formula, space group, case, experiment, theory, remark, result
rhombohedral MoAsF, R3m, -, -, rVV10, -, average electron effective mass 0.97 m₀
B1 MgTe, -, initialized in the P3221 phase, "MgTe (wurtzite, P63mc): density = 3.85 g/cm³", PBE+D3(BJ), -, crystal density 4.964 g cm⁻³; mean NN distance 2.940 Å; lattice parameter a 5.880 Å; d_min(Mg–any atom) 2.940 Å
CaCdHg6S8, P-42m, -, -, MACE-MPA-0 (machine-learned potential), without LO-TO splitting, highest optical phonon frequency at Γ 276 cm^-1
monoclinic NaLiC2, C2/c, (001) in-plane biaxial strain of -0.75%, -, MACE-MPA-0 (machine-learned potential), -, ΔE vs. the undeformed cell 0.455 meV/atom; mean in-plane stress (negative in compression) -0.679 GPa
wurtzite GaSb, P63mc, -, -, PET-OMat-S (machine-learned potential), -, cell volume per atom 30.0 Å3/atom
GeOSe, P213, on the lattice of ZrOSe, -, r²SCAN, doubtful, N(E) within ~0.4 eV of E_F 0.122 states/eV per atom
tetragonal In2BAlN4, I-4, (001) in-plane biaxial strain of +1%, -, r²SCAN, -, theoretical lowest direct bandgap 1.744 eV
monoclinic Y6ScGaN8, C2/m, -, -, SevenNet-l3i5 (machine-learned potential), -, Voigt–Reuss–Hill shear modulus 92.40 GPa; polycrystalline Young's modulus (Hill) 233.6 GPa; Poisson's ratio (Voigt–Reuss–Hill average) 0.264; aggregate compressional wave velocity V_P 7.105 km s⁻¹; transverse acoustic velocity v_T in polycrystalline form 4.021 km s⁻¹; elastic-constant Debye temperature T_D 555.0 K
hexagonal Co2Ni2SiGe, P-6m2, at p = 4 GPa, -, revPBE, -, theoretical band-gap energy 0.00 eV
tetragonal Cd2SeTe, P-4m2, -, -, bond-order (force field), -, Voigt–Reuss–Hill shear modulus 18.79 GPa; polycrystalline Young's modulus (Hill) 49.28 GPa; energy relative to the P3m1 phase -10.01 meV/atom
orthorhombic AgAlO2, -, (010) in-plane biaxial strain of +1.2%, -, WC, -, theoretical lowest direct bandgap 0.937 eV
trigonal InYAl4N6, P3m1, -, -, GGA-PBEsol, -, crystal density 4.421 g cm⁻³; mean NN distance 1.934 Å; lattice parameter a 3.272 Å; cell length c 16.03 Å; ⟨d⟩ from the Y site to its 4 NNs 2.168 Å
rhombohedral Zn2SnGeO6, R3, -, -, GGA-PBE, -, cell volume per atom 10.8 Å3/atom
InAl3O6, R3, -, -, SevenNet-0 (machine-learned potential), -, bulk modulus B_0 194 GPa
tetragonal perovskite BaTiO3, -, -, volume = 12.86 Å³/atom (diffraction), DFT-LDA, -, cell volume per atom 12.3 Å3/atom
trigonal MgCdZnO3, P3m1, (0001) in-plane biaxial strain of -3%, -, PET-OMat-S (machine-learned potential), -, cell volume per atom 10.7 Å3/atom